Simulation summary

Q: What does PBE+D3(BJ) give for InGaSe2 (#156) (+0.75% (0001) biaxial strain)?
A: The calculated band gap is 0.3 eV.

Q: What does PBEsol give for paraelectric LiNbO3 (at 6 GPa)?
A: The volume is 10 Å³/atom.
Experimentally, LiNbO3 (R-3c) at ambient pressure has a volume of 10.29 Å³/atom (diffraction).

Q: What does PBE give for MgLa2WO6 (#148) (remark: doubtful: the gap is so narrow that the bands may be crossed or inverted)?
A: The calculated smallest direct gap is 0.213 eV.

Task: estimate the LDA result for WPF (P-6m2).
Answer: density of states within about 0.2 eV of the Fermi level 0.915 states/eV per atom

Q: What does PBE give for SnSi3 (#115) (biaxially strained by +2% in the (110) plane, cell otherwise fixed) (remark: doubtful: the gap is so narrow that the bands may be inverted)?
A: The hole mass (harmonic mean over directions) is 0.123 m_e.

Q: What does PBE give for Pt6GeSi2 (P-62m)?
A: The formation energy is -0.5 eV/atom.

Q: What does PBEsol give for CeCoO3 (#167)?
A: The density is 7.717 g/cm³, the mean distance to the nearest neighbour is 2.002 Å, the lattice constant a is 5.442 Å, the lattice constant c is 12.44 Å and the mean distance from the Ce site to its 9 nearest neighbours is 2.512 Å.

Task: estimate the PBEsol result for TiPd2Zn (#225) (remark: without LO-TO splitting).
Answer: highest zone-center phonon 216 cm-1